First-principles data

Formula & Symmetry & System & Functional & Computed energy gap [eV] & measured \\
\hline
Ni4SeTe3 & P-3m1 & P-3m1 order with 50% unlike pairs & DFT (r2SCAN) & 0.00 & - \\
CGe$_{3}$Si$_{3}$Sn & Pmm2 & (001)-plane biaxial strain: -1.2% & GFN1-xTB (tight binding) & 0.00 & - \\
O$_{6}$SnSr$_{2}$Zr & P4/mmm & - & WC & 2.22 & - \\
Ge$_{3}$N$_{8}$Sn$_{3}$ & R3 & - & revTPSS & 0.72 & - \\
AgCl$_{2}$Cu & P3m1 & under 2 GPa pressure & GFN1-xTB (tight binding) & 1.67 & - \\
GeO$_{3}$Si & Pm$\bar{3}$m & - & hybrid DFT (HSE06) & 3.53 & - \\
calcium carbonate & Pnma & (001)-plane biaxial strain: +1.6% & AM05 & 4.80 & - \\
In$_{5}$IrLa & P4/mmm & - & DFT (PBE) & 0.00 & - \\
Li$_{2}$NbO$_{6}$Ta & Pmm2 & - & HSE06@PBE & 3.83 & - \\
Cd$_{3}$Te$_{4}$Zn & P$\bar{4}$3m & uniaxially strained by -3.6% along [110], zero transverse strain & HSE03 & 1.69 & - \\
Cd$_{4}$KP$_{3}$ & R$\bar{3}$m & - & DFT (PBEsol) & 0.00 & - \\
O$_{4}$TiV & P2$_{1}$/c & - & WC & 0.00 & - \\
beta-gallium(II) sulfide & P6$_{3}$/mmc & (0001)-plane biaxial strain: -1.5% & HSE06@PBE & 2.38 & unstrained GaS (beta polytype, hexagonal, P63/mmc): band gap = 2.59 eV (77 K) \\
Ag$_{3}$Co$_{2}$Cu$_{11}$ & P3m1 & - & DFT (PBE) & 0.00 & - \\
rhodium & - & - & vdW-DF-C09 & 0.00 & band gap = 0 eV (a metal, no gap) \\
HfSi$_{4}$Ti$_{3}$ & Pm & +2% equibiaxial strain in (001), other strain components zero & DFT (LDA) & 0.00 & - \\